DFT results

| crystal | space group | system | experimental value | theory | volume [Å^3/atom] |
|---|---|---|---|---|---|
| Nb₂V₅Cu₃ | P2₁/m, monoclinic | - | - | DFT-r2SCAN | 13.8 |
| ScCo₂Pt | I4/mmm, tetragonal | - | - | DFT-r2SCAN | 14.4 |
| Bi₂O₃ | P4₁2₁2, tetragonal | - | Bi2O3 (P-421c): volume = 16.88 Å³/atom (diffraction) | r2SCAN+rVV10 | 16.3 |
| V₂GaSn | P1̄, triclinic | - | - | DFT-r2SCAN | 16.8 |
| ZnInAsTe | R3m | - | - | r2SCAN+rVV10 | 28.2 |
| PtS | P4₂/mmc, tetragonal | - | volume = 18.36 Å³/atom (diffraction) | r2SCAN+rVV10 | 18.4 |
| PtAlNbO₆ | Pnc2, orthorhombic | - | - | DFT-r2SCAN | 10.3 |
| AsTeF | P21 | - | - | r2SCAN+rVV10 | 24.2 |
| In3AlO6 | P-1 | no spin | - | r2SCAN+U | 11.8 |
| Sc₃Ni₅Cu₇Cd₃ | P3m1, trigonal | - | - | DFT-r2SCAN | 13.8 |
| BaMn₂SbP | I4mm, tetragonal | - | - | DFT-r2SCAN | 24.6 |
| Al₁₁As₇Te₆ | F4̄3m, cubic | - | - | DFT-HSE06 | 27.1 |